DFT results

crystal	symmetry	system	observed	theory	remark	result
ordered Cd0.5Zn0.5S0.75Se0.25	Pm, no. 6	-	-	GGA-PBEsol	-	harmonic mean of the directional hole effective masses 0.301 m_0
Ge2SiN4	Cc, no. 9	(001)-plane biaxial strain: -1.5%	-	r²SCAN	-	calculated minimum direct band gap 3.320 eV
ordered GeS0.5Se0.25Te0.25	Pm, no. 6	(001)-plane biaxial strain: -2%	-	HSE06@PBE	-	calculated minimum direct band gap 1.012 eV
ordered NiSe0.5Te0.5	P-6m2, no. 187	-	-	GGA-PBE	-	average DOS within approximately ±0.2 eV of the Fermi level 0.657 states/eV per atom; average electron speed at the Fermi level 4.138 10⁵ m/s
ordered SrZr0.5Ti0.5O3	P4/mmm, no. 123	-	-	LAK	doubtful: it includes the strain energy of another functional's geometry	formation enthalpy -3.5 eV atom⁻¹
ordered In0.5Ga0.5N	P3m1, no. 156	-	In0.5Ga0.5N (alloy, wurtzite, P63mc): band gap = 1.75 eV (film, 295 K, optical absorption)	PBE0	-	calculated minimum direct band gap 2.091 eV
La2BiAlO6	P4/mmm, no. 123	-	-	GGA-PBEsol	-	volume 14 Å3/atom
TaNb	Pm-3m	at 4 GPa	-	PET-OMat-S (machine-learned potential)	-	Hill shear modulus 20.81 GPa; Hill-averaged Young's modulus 60.26 GPa; second-order elastic constant C11 244.4 GPa; second-order elastic constant C12 166.9 GPa; second-order elastic constant C44 13.36 GPa; VRH Poisson's ratio 0.448
Li6LaYP4	P2/m, no. 10	-	-	SevenNet-0+D3(BJ) (machine-learned potential)	-	Hill shear modulus 37.67 GPa; Hill-averaged Young's modulus 94.90 GPa
Sr2NbSnO6	Fm-3m	-	-	GGA-PBE	-	calculated band gap 0.0 eV
ordered NaI0.5Br0.5	P4/mmm, no. 123	-	-	PET-OMat-S (machine-learned potential)	-	formation enthalpy -1.5 eV atom⁻¹
ordered InGa0.5Al0.5S3	Cm, no. 8	(010)-plane biaxial strain: +1%	-	GGA-PBEsol	-	unit-cell parameter a 13.16 Å; b-axis lattice constant 3.646 Å; unit-cell parameter c 10.10 Å; ρ_calc 3.887 g/cm³; avg. NN distance rNN 2.396 Å; shortest In–neighbor distance in the first coordination shell 2.486 Å